According to DFT-PBE, CuZnS2 (P3m1) (+3% biaxial strain in the (0001) plane) has a density of states N(E) averaged over approximately EF ± 0.2 eV of 0.572 states/eV per atom, a mean Fermi velocity ⟨vF⟩ of 3.298 10⁵ m/s, a total energy per atom referenced to zero strain of 14.04 meV atom⁻¹ and a mean in-plane stress σ∥ (positive = tensile) of 3.828 GPa.

At the DFT-PBEsol level, TiWRu2 (P4/mmm) (-1.5% biaxial strain in the (001) plane) shows a density of states N(E) averaged over approximately EF ± 0.2 eV of 0.716 states/eV per atom and a mean Fermi velocity ⟨vF⟩ of 4.701 10⁵ m/s.

At the DFT-PBEsol level, NiZnSn2 (P-3m1) (-0.5% biaxial strain in the (11-20) plane) shows a density of states N(E) averaged over approximately EF ± 0.2 eV of 0.381 states/eV per atom, a mean Fermi velocity ⟨vF⟩ of 8.985 10⁵ m/s, a total energy per atom referenced to zero strain of 0.423 meV atom⁻¹ and a mean in-plane stress σ∥ (positive = tensile) of -0.699 GPa.

According to optB88-vdW, FeO (P4_2/mmc) (remark: not the ground state) has a density of states N(E) averaged over approximately EF ± 0.2 eV of 0.994 states/eV per atom, a mean Fermi velocity ⟨vF⟩ of 1.626 10⁵ m/s, a spin polarisation near the Fermi level of -68.22 % and a highest spin magnetic moment among all atomic sites of 2.085 Bohr magnetons. Measurements on FeO (Fm-3m) find an ordered moment of 4.03 μB (for Fe, for the composition Fe₀.₉₉O, at 8 K, by neutron diffraction, on a powder).

According to LAK, HfTa2NbC4 (R3m) has a density of states N(E) averaged over approximately EF ± 0.2 eV of 0.273 states/eV per atom.

At the SCAN level, CdCuO2 (R3m) (+1% uniaxial strain along [0001], other dimensions held) shows a density of states N(E) averaged over approximately EF ± 0.2 eV of 0.567 states/eV per atom, a mean Fermi velocity ⟨vF⟩ of 1.769 10⁵ m/s, a spin polarisation near the Fermi level of -93.56 % and a highest spin magnetic moment among all atomic sites of 0.622 Bohr magnetons.

According to DFT-PBEsol, Ti4IrNi3 (P4/mmm) has a density of states N(E) averaged over approximately EF ± 0.2 eV of 1.272 states/eV per atom.

At the DFT (LDA) level, Co4Ni3Cu (Pmmm) (at 2 GPa) shows a density of states N(E) averaged over approximately EF ± 0.2 eV of 1.247 states/eV per atom, a spin polarisation near the Fermi level of -69.71 % and a highest spin magnetic moment among all atomic sites of 1.540 Bohr magnetons.

At the revTPSS level, GeSi3C3Sn (P3m1) (-0.8% uniaxial strain along [11-20]) shows a density of states N(E) averaged over approximately EF ± 0.2 eV of 0.134 states/eV per atom.

According to PW91, rock-salt TiN (Fm-3m) has a density of states N(E) averaged over approximately EF ± 0.2 eV of 0.428 states/eV per atom and a mean Fermi velocity ⟨vF⟩ of 6.969 10⁵ m/s.

At the DFT-PBEsol level, MnRuAs (P-62m) (+3% biaxial strain in the (0001) plane, other dimensions held) shows a density of states N(E) averaged over approximately EF ± 0.2 eV of 0.461 states/eV per atom, a spin polarisation near the Fermi level of -55.21 %, a highest spin magnetic moment among all atomic sites of 3.547 Bohr magnetons, a total energy per atom referenced to zero strain of 31.41 meV atom⁻¹ and a mean in-plane stress σ∥ (positive = tensile) of 11.30 GPa.

According to DFT-r2SCAN, LaAgZn (P-6m2) has a density of states N(E) averaged over approximately EF ± 0.2 eV of 0.668 states/eV per atom.

At the DFT (LDA) level, IrCu2 (I4/mmm) (-1.5% biaxial strain in the (110) plane) shows a density of states N(E) averaged over approximately EF ± 0.2 eV of 0.867 states/eV per atom, a mean Fermi velocity ⟨vF⟩ of 3.891 10⁵ m/s, a total energy per atom referenced to zero strain of 5.283 meV atom⁻¹ and a mean in-plane stress σ∥ (positive = tensile) of -5.093 GPa.

According to DFT (LDA), PbNi2O3 (Cmmm) (at 4 GPa) has a density of states N(E) averaged over approximately EF ± 0.2 eV of 0.673 states/eV per atom, a spin polarisation near the Fermi level of -20.89 % and a highest spin magnetic moment among all atomic sites of 0.166 Bohr magnetons.

According to r²SCAN+rVV10, ZrTaWSi6 (P2) has a density of states N(E) averaged over approximately EF ± 0.2 eV of 0.287 states/eV per atom.

At the DFT-r2SCAN level, Cs2CuPBr6 (P4/mmm) shows a density of states N(E) averaged over approximately EF ± 0.2 eV of 0.157 states/eV per atom.

At the DFT-r2SCAN level, Pd3Cu3Sn2 (R-3m) (at 16 GPa) shows a density of states N(E) averaged over approximately EF ± 0.2 eV of 0.256 states/eV per atom.

According to DFT-PBE, GeAs2S2Te2 (I-4m2) has a density of states N(E) averaged over approximately EF ± 0.2 eV of 0.300 states/eV per atom.

At the SCAN level, Pt2AuAg (P2/m) shows a density of states N(E) averaged over approximately EF ± 0.2 eV of 0.466 states/eV per atom.

According to DFT (LDA), a 2D sheet of VMoS4 (on the lattice of NbMoS4) has a density of states N(E) averaged over approximately EF ± 0.2 eV of 0.462 states/eV per atom.

According to optB88-vdW, ZrTiSi2 (Pmn2_1) (-2% biaxial strain in the (010) plane) has a density of states N(E) averaged over approximately EF ± 0.2 eV of 0.314 states/eV per atom.

At the DFT-PBE level, beta-tin Ge shows a density of states N(E) averaged over approximately EF ± 0.2 eV of 0.411 states/eV per atom, a mean Fermi velocity ⟨vF⟩ of 13.39 10⁵ m/s and a ΔE relative to P63/mmc of 210.8 meV atom⁻¹.

At the WC level, millerite (NiS) shows a density of states N(E) averaged over approximately EF ± 0.2 eV of 0.479 states/eV per atom.

At the PBE+D3(BJ) level, LiIn (Pm-3m) (remark: doubtful) shows a density of states N(E) averaged over approximately EF ± 0.2 eV of 0.301 states/eV per atom.